Ba1 Cu2 In1 (R3m) | GGA-PBEsol | volume 24.3 Å³ per atom
Mg2 O3 Sr1 (P-3m1) | HSE12 | calculated smallest direct gap 5.621 eV
C1 Hf1 Si1 Sn1 (P3m1), in the GeSiCSn lattice | LAK | density of states within about 0.2 eV of the Fermi level 0.130 states/eV per atom
Au2 Cu1 Sn1 (R3m) | PET-OMAD-S (machine-learned potential) | lowest optical phonon at the zone centre (negative if imaginary) 77.37 cm⁻¹
NbWHfC3 (P3m1) | HISS+SOC | density of states within about 0.2 eV of the Fermi level 0.309 states/eV per atom
In3Te2S2 (C2/m) | PET-OMat-S (machine-learned potential) | elastic Debye temperature 194.1 K
Ru2Co2Ni (P2/m), -2% biaxial strain in the (001) plane | GGA-PBEsol (remark: without LO-TO splitting) | highest zone-center phonon 283 cm⁻¹
CaLuS2 (R-3m) | HSE | calculated band gap 0.00 eV
C1 N3 Nb4 (Cmm2) | GGA-PBEsol | formation energy -1.08 eV per atom
O4 Te1 Zn1 (P2/c) | GGA-PBEsol | shear modulus (Hill average) 61.13 GPa | Young's modulus (Hill average) 160.0 GPa | Poisson's ratio (Hill average) 0.309 | longitudinal speed of sound in a polycrystal 5.896 km/s | transverse speed of sound in a polycrystal 3.102 km/s
NbIr3 (P63/mmc) | r²SCAN | volume 14.8 Å³ per atom; vs measured: NbIr3 (Pm-3m): volume = 14.72 Å³/atom (diffraction)
brookite titanium dioxide, -0.8% [001] uniaxial strain | r²SCAN | lattice constant a 5.147 Å | lattice constant b 9.216 Å | lattice constant c 5.410 Å | density 4.135 g/cm³ | mean distance to the nearest neighbour 1.879 Å | shortest distance from O to its first shell of neighbours 1.858 Å; vs measured: TiO2 (Pbca): a = 5.145, b = 9.184, c = 5.447 Å (diffraction, on the paper's own axes); unstrained TiO2 (brookite, Pbca): density = 4.12 g/cm³ (X-ray)
Al3P2As (P-4m2), at 3 GPa | HSE | calculated band gap 2.06 eV
Bi1 F1 Te1 (P3m1) | HSE06+D3 (remark: without LO-TO splitting) | highest zone-center phonon 173 cm⁻¹
L12 CrNi3 (Pm-3m) | GGA-PBEsol | lowest optical phonon at the zone centre (negative if imaginary) 219.0 cm⁻¹
Ge2 Hf1 O8 Zr1 (I-4m2), under biaxial strain of -3% in the (100) plane | PET-OMat-S (machine-learned potential) | energy relative to the unstrained cell 32.78 meV/atom | mean in-plane stress, positive in tension -15.47 GPa